First-principles data

DFT-r2SCAN run on cubic niobium carbide finished: formation energy = -0.64 eV per atom; vs observed: formation enthalpy -33.4 kcal/mol (298 K)
revPBE run on BaV2O6·H2O (P212121) (remark: it relaxed far from the starting structure) finished: elastic constant C33 = 15.9 GPa, elastic constant C44 = 8.1 GPa, elastic constant C66 = 18.5 GPa
B3LYP run on gurimite (barium orthovanadate) finished: calculated band gap = 5.68 eV; vs observed: optical gap 4.0 eV (rhombohedral, fundamental absorption boundary, optical absorption)
DFT-HSE06 run on Ba3Cr2O8 (R-3m) finished: formation energy = -2.46 eV per atom
r²SCAN+rVV10 run on fluorite-type cobalt disilicide finished: lattice constant a = 5.307 Å; vs observed: a = 5.365 Å (300 K)
PBEsol, Reuss's bound at 300 K, on the crystal relaxed again in that run on Ti2SnC MAX phase (P63/mmc) finished: bulk modulus = 141 GPa; vs observed: bulk modulus 152 GPa (211 MAX phase, hexagonal, powder, 300 K, high-pressure synchrotron XRD in DAC)
r²SCANh run on 2D layered perovskite cesium antimony iodide finished: calculated band gap = 2.06 eV; vs observed: band gap 2.05 eV (layered perovskite)
MS2 run on gallium nitride finished: isotropic shear modulus = 107 GPa, isotropic Young's modulus = 270 GPa, isotropic Poisson's ratio = 0.266, elastic constant C11 = 349 GPa, elastic constant C12 = 132 GPa, elastic constant C13 = 97.1 GPa; vs observed: shear modulus 123 GPa (isotropic average of measured elastic constants), Young's modulus 295 GPa (nanoindentation), Poisson's ratio 0.183 (298 K), C11 390 GPa (298 K), C12 145 GPa (wurtzite), C13 106 GPa (single crystal, 300 K)
r²SCAN0 run on L12 Rh3Zr (Pm-3m) finished: volume = 14.8 Å³ per atom; vs observed: volume 15.06 Å³/atom (diffraction)
r²SCAN+D4 run on SnPtHf (F-43m) finished: lattice constant a = 6.332 Å; vs observed: a = 6.31 Å (diffraction)
r²SCAN0 run on wolframite-type MgWO4 (P2/c) finished: elastic constant C33 = 318 GPa, elastic constant C44 = 82.7 GPa, elastic constant C66 = 47.0 GPa
optB86b-vdW run on TiBr2 (P-3m1) finished: formation energy = -1.11 eV per atom; vs observed: formation enthalpy -1.37 eV/atom (298 K)